Computed values

With PBEsol, we obtain for Rb2CdSe2O6 [R-3m] (remark: doubtful: it includes the strain energy of another functional's geometry) a heat of formation of -1.33 eV atom⁻¹. Calculations on Pb2SnTiO6 [Pmm2] with TPSS (remark: doubtful: it includes the strain energy of another functional's geometry) yield a heat of formation of -1.92 eV atom⁻¹. Calculations on HfPtSi4 [Amm2] with RPBE (remark: doubtful: it includes the strain energy of another functional's geometry) yield a heat of formation of -0.18 eV atom⁻¹. With RPBE, we obtain for ZrWO5 [I4mm] (remark: doubtful: it includes the strain energy of another functional's geometry) a heat of formation of -2.42 eV atom⁻¹. Calculations on VSn3S7Se [P3m1] with LDA (remark: doubtful: it includes the strain energy of another functional's geometry) yield a heat of formation of -0.52 eV atom⁻¹. With PBE, we obtain for HfZr3Se8 [Amm2] (remark: doubtful: it includes the strain energy of another functional's geometry) a heat of formation of -1.07 eV atom⁻¹. Calculations on GeSi2 [Cm] with PBEsol yield a heat of formation of 0.01 eV atom⁻¹. Calculations on GeGa3SbS7 [P3m1] with vdW-DF-cx (remark: doubtful: it includes the strain energy of another functional's geometry) yield a heat of formation of -0.61 eV atom⁻¹. Calculations on BaZrPt4 [F-43m] with PBEsol yield a heat of formation of -0.54 eV atom⁻¹. Calculations on MgCdPb2O4 [P4mm] with r2SCAN+rVV10 yield a heat of formation of -1.53 eV atom⁻¹. Calculations on CdZn3O4 [Amm2] with SevenNet-l3i5 (machine-learned potential) yield a heat of formation of -1.28 eV atom⁻¹. With r²SCAN, we obtain for TaSiCSn [P3m1] a heat of formation of 0.63 eV atom⁻¹. With PET-OMat-S (machine-learned potential), we obtain for anti-rutile Ti2N a heat of formation of -1.37 eV atom⁻¹. Experimentally, it has a formation enthalpy of -397.4 kJ/mol (handbook value quoted as experimental). With r²SCAN, we obtain for GeSiC2 [R3m] (remark: doubtful: it includes the strain energy of another functional's geometry) a heat of formation of -0.01 eV atom⁻¹. With LDA, we obtain for 1T-MnTe2 a heat of formation of -0.12 eV atom⁻¹. Experiment gives MnTe2 (Pa-3) a formation enthalpy of -125.6 kJ/mol, or -0.4339 eV/atom. With SevenNet-0 (machine-learned potential), we obtain for FeNi3 [Pmmm] a heat of formation of -0.04 eV atom⁻¹.